SrCaAu2Ga2 (space group P-3m1), -2% uniaxial strain along [0001]
functional: OFR2
computed Eg: 0.00 eV

Ba3CdO4 (space group Cmmm)
functional: DFT-PBEsol
elastic-constant Debye temperature TD: 250.0 K

MnNi₆ (space group C2/m)
functional: DFT-PBEsol
E_f: 0.00 eV atom⁻¹

Ag₃NO₃Se (space group R3c), +1.5% strain along [11̄00], no Poisson relaxation
functional: DFT-PBEsol
remark: doubtful
orientationally averaged effective hole mass (harmonic average): 1.379 m_e

AlGeTaO₆ (space group P4₂nm)
functional: DFT-r2SCAN
E_f: -2.75 eV atom⁻¹

Zr₃NiO (space group Cmcm), biaxially strained by -2% in the (001) plane
functional: DFT-PBEsol
density of states within about 0.2 eV of the Fermi energy: 0.634 states/eV per atom
strain energy: 13.15 meV/atom
mean in-plane stress (negative in compression): -6.792 GPa

CuScSnSe4 (space group Imma)
functional: PET-OMat-S (machine-learned potential)
V/N: 24.3 Å^3/atom

LiH2I (space group P21/m), +1.5% biaxial strain in the (001) plane, other dimensions held
functional: rev-vdW-DF2
strain energy: 1.009 meV/atom
mean in-plane stress (negative in compression): 0.518 GPa

KGaGeO4 (space group I-4)
functional: DFT-r2SCAN
remark: doubtful
orientationally averaged effective hole mass (harmonic average): 4.264 m_e

Ag₃BiSe₄ (space group I4̄2m), biaxially strained by +2.4% in the (001) plane
functional: vdW-DF-cx
V/N: 28.1 Å^3/atom

TiTaS₂Se₂ (space group C2/m)
functional: PBEsol+DMFT
largest local d moment surviving at long times in the paramagnet: 0.146 μB
max. d-shell μ_inst: 1.505 μB
quasi-particle mass in units of the bare band mass: 1.080

Nb₆Cr (space group C2/m)
functional: DFT-r2SCAN
V/N: 17.0 Å^3/atom

Sc2PdSb3 (space group P-4m2), +1.5% biaxial strain in the (001) plane
functional: DFT (LDA)
density of states within about 0.2 eV of the Fermi energy: 0.713 states/eV per atom

Y₂NiZn₃ (space group Pmm2), at the lattice parameters of La₂NiZn₃
functional: DFT-PBEsol
computed Eg: 0.00 eV

Cr₃NiAl₄ (space group P4/mmm)
functional: DFT-r2SCAN
density of states within about 0.2 eV of the Fermi energy: 0.387 states/eV per atom
spin polarization near the Fermi level: -48.59 %
highest spin moment of any atom: 2.954 μB

LiZrRhPb (space group F-43m)
functional: optB88-vdW
V/N: 18.1 Å^3/atom

C₃₂H₃₀O₈S₂ (space group P1̄), at 1 GPa
functional: v2-sregTM
remark: doubtful
orientationally averaged effective hole mass (harmonic average): 5.625 m_e

Mo₂VSe₂Te₄ (space group P3m1)
functional: r²SCAN+rVV10
magnetic moment per atom: 0.12 Bohr magnetons per atom

Ba2WTiO6 (space group Fm-3m)
functional: DFT-PBEsol
density of states within about 0.2 eV of the Fermi energy: 0.284 states/eV per atom
modulus of rigidity (Hill average): 104.4 GPa
Hill-averaged Young's modulus: 263.8 GPa
Voigt-Reuss-Hill Poisson ratio ν_VRH: 0.263
vL (polycrystal): 6.442 km/s
shear sound speed (polycrystalline): 3.652 km/s

bismuth selenoiodide (space group P2₁/m), biaxially strained by -1% in the (100) plane
functional: mBEEF
computed smallest valence-to-conduction band gap at the same k-point: 1.862 eV
expt.: BiSeI (Pnma): smallest direct gap 1.39 eV (film, room-temperature photoluminescence peak)

Sc₅SiTe₄ (space group I4/m), biaxially strained by +4.5% in the (001) plane
functional: PET-OMAD-S (machine-learned potential)
V/N: 25.4 Å^3/atom

potassium tantalate (space group Cmmm)
functional: DFT-HSE06
a-axis lattice constant: 5.856 Å
unit cell dimension b: 11.61 Å
c lattice constant: 3.938 Å
ρ_calc: 6.649 g/cm³
mean nearest-neighbour (NN) spacing: 2.129 Å
expt.: KTaO3 (cubic perovskite, Pm-3m): density 7.012 g/cm³

Sr₂Au₃AlPb₄ (space group P4̄m2), at the lattice parameters of Sr₂Au₃AlGe₄
functional: DFT-r2SCAN
density of states within about 0.2 eV of the Fermi energy: 0.310 states/eV per atom

W₃MoS₇Se, two-dimensional structure
functional: WC
remark: doubtful
ionisation energy: 5.62 eV